Simulation summary

According to HSEsol, GaZnCu2Te4 [I-4] (+1% uniaxial strain along [100], other dimensions held) has a theoretical bandgap of 0.0 eV.

According to LDA (VWN), Li3ClI2 [Imm2] has a theoretical bandgap of 3.9 eV.

At the GAM level, In3Mg2 [R-3m] shows a theoretical bandgap of 0.0 eV.

At the LDA level, In2Os [Fddd] (remark: doubtful: the gap is so narrow that the bands may be crossed or inverted) shows a theoretical bandgap of 0.0 eV.

At the HSE06+D3 level, SnHf2SSe5 [P3m1] (+1% biaxial strain in the (0001) plane) shows a theoretical bandgap of 1.2 eV.

At the r²SCAN0 level, BiInCs2Br6 [Fm-3m] shows a theoretical bandgap of 2.1 eV.

At the HSE06 level, Pu2SOF2 [P-4m2] (P-4m2 order with 67% unlike pairs) (remark: doubtful) shows a theoretical bandgap of 2.4 eV.

Experiment gives Cu2SrO2 (I41/amd) a band gap of 3.34 eV (polycrystal, spectroscopic ellipsometry). At the PBEsol level, Cu2SrO2 [I41/amd] shows a theoretical bandgap of 1.7 eV.

When SiO2 (amorphous, fused silica) is measured, the band gap is 9.0 eV (298 K). At the GW (G₀W₀@HSE06) level, α-cristobalite silica shows a theoretical bandgap of 9.3 eV.

According to AM05, cubic double perovskite strontium aluminum niobate (+1.5% biaxial strain in the (111) plane) has a theoretical bandgap of 2.9 eV.

According to HSEsol, TlFe2Te3 [Cmcm] (spins up-up-down-down) has a theoretical bandgap of 0.0 eV.

According to r²SCAN, Ni8Y2SiGe [Immm] (+2% biaxial strain in the (001) plane) has a theoretical bandgap of 0.0 eV.

At the HSEsol level, BiIn2Te [R-3m] shows a theoretical bandgap of 0.0 eV.

At the PBEsol level, Ni4V3Ta [Pmm2] (on the lattice of TaV3Pd4) shows a theoretical bandgap of 0.0 eV.

According to HSE06+D3, C10H8BCl2N2 [P-1] (at 2 GPa) has a theoretical bandgap of 0.4 eV.

Experiment gives unstrained CdS (P63mc) a band gap of 2.42 eV. According to rSCAN, wurtzite cadmium sulphide [P63mc] (+0.5% uniaxial strain along [1-100]) has a theoretical bandgap of 1.4 eV.

At the HSEsol level, WIr5Al4 [P4/mmm] shows a theoretical bandgap of 0.0 eV.

At the rSCAN level, In2Al4N3Sb3 [P3m1] shows a theoretical bandgap of 0.0 eV.

At the HSE06+D3 level, C4H12Al2B12Cl12 [P21/c] (at 3 GPa) shows a theoretical bandgap of 4.4 eV.

When NiWO4 (wolframite, P2/c) is measured, the band gap is 2.97 eV. At the GW (G₀W₀@r²SCAN) level, wolframite nickel tungstate (spins up-up-down-down) shows a theoretical bandgap of 3.1 eV.

According to HSE06, La5As4Sb [I4/mmm] (+0.75% biaxial strain in the (001) plane) has a theoretical bandgap of 0.0 eV.

According to AK13, TiHfCa2O6 [P4/mbm] has a theoretical bandgap of 2.6 eV.

According to r²SCAN, GaInAsSb [P4/mmm] (at 0.5 GPa) has a theoretical bandgap of 0.0 eV.

At the r²SCAN level, HgPd2MgSr [I-4m2] (on the lattice of SrMgPd2Zn) shows a theoretical bandgap of 0.0 eV.